First-principles data

Q: What does r2SCAN meta-GGA give for NiCa2S (space group Cmcm, No. 63)?
A: The incompressibility is 49 GPa.

Task: estimate the phonons at Γ and the response to a field (r2SCAN+rVV10) result for Al2GaInSb4 (space group I-4, No. 82) (temperature: 900, bands: hse06, carriers: electrons, doping: 19).
Answer: static dielectric constant ε_s (AMSET input) 13.7 and effective energy of the polar optical phonons 27 meV

Task: estimate the r2SCAN+rVV10 result for α-ZrBa2F8.
Answer: volumetric mass density 5.44 g/cm^3, formation energy ΔE_cp relative to the most competing phases -28 meV per atom and cohesive energy 5.86 eV/atom

Task: estimate the r2SCAN meta-GGA result for Nd3CaTe4 (space group R-3m, No. 166).
Answer: volume per atom 32.2 Å³/atom

Task: estimate the HSE06 hybrid DFT result for irarsite (IrAsS) (space group P213).
Answer: theoretical E_g^dir 2.93 eV, theoretical band gap with SOC 2.36 eV, volumetric mass density 10.28 g/cm^3 and formation energy ΔE_cp relative to the most competing phases 6 meV per atom
Experimentally, IrAsS (pyrite-type derivative) has a density of 10.23 g/cm³ (298 K, X-ray density).

Task: estimate the r2SCAN+rVV10 with independent particles and HSE06's gap, at 589 nm result for MgH2Te2 (space group P-3m1).
Answer: birefringence at 589 nm (if below the direct band gap) 0.035 and real part of the refractive index at 589 nm (provided the direct gap exceeds the photon energy) 2.42

Task: estimate the r2SCAN+U result for TaCrO4 (space group P2/m, No. 10).
Answer: E_f -2.79 eV/atom

Q: What does HSE06 hybrid DFT give for ordered Ga2Te1.75Se1.25 (space group P1, No. 1)?
A: The theoretical E_g^dir is 1.48 eV.

Task: estimate the r2SCAN+rVV10 result for SnGaCsTe4 (space group P4/nbm, No. 125).
Answer: volume per atom 42.1 Å³/atom

Task: estimate the r2SCAN meta-GGA result for the gamma-MoC(21-30) surface.
Answer: specific surface energy 3.64 J/m²

Task: estimate the r2SCAN with independent particles and HSE06's gap, at long wavelengths result for YSiBrF4 (space group P21/m, No. 11).
Answer: Δn(ω→0) in the IPA 0.275 and index of refraction n(λ → ∞) at the independent-particle level 1.63

Task: estimate the r2SCAN+U, quasi-harmonic to first order result for Mn2SrO3 (space group Immm, No. 71).
Answer: directionally averaged coefficient of linear thermal expansion α_L at 300 K from r2SCAN+U 13.8 ppm/K, r²SCAN+U average coefficient of linear thermal expansion between 300 and 1000 K 15.1 ppm/K, r2SCAN+U Grüneisen parameter γ at 300 K 1.69 and isochoric thermal pressure coefficient γ_V at 300 K from r2SCAN with a Hubbard U correction 4.56 MPa/K

Q: What does r2SCAN meta-GGA give for the (011) surface of NbNiIr (space group Pnma) (no spin)?
A: The E_vac − E_F is 4.76 eV.

Q: What does r2SCAN+rVV10 give for MgP4 (space group P41212, No. 92)?
A: The volume per atom is 19.4 Å³/atom.
Experimentally, MgP4 (P21/c) has a volume of 19.46 Å³/atom (diffraction).

Q: What does DFT (PBEsol) give for the (0001) surface of CrTc2C2 (space group P63/mmc) (no spin)?
A: The specific surface energy is 3.45 J/m².

Q: What does AMSET without the carriers' screening of phonons (r2SCAN's bands fitted to HSE06's, with spin-orbit coupling) give for Ga12HgCs4Sb6P4 (space group I-43m, No. 217) (temperature: 900, bands: hse06, carriers: electrons, doping: 19)?
A: The thermoelectric power from AMSET for 10¹⁹ electrons/cm³ at 900 K is -433 μV K⁻¹, the peak n-type thermoelectric power factor S²σ at 900 K from AMSET is 60.2 μW/(cm K²), the n-type PF_max at 900 K (AMSET, best axis) is 60.2 μW/(cm K²), the AMSET n-type PF_best/PF_worst at 900 K and the optimal doping for the best axis is 1.0 and the peak n-type ZT at 900 K with an assumed lattice thermal conductivity is 2.26.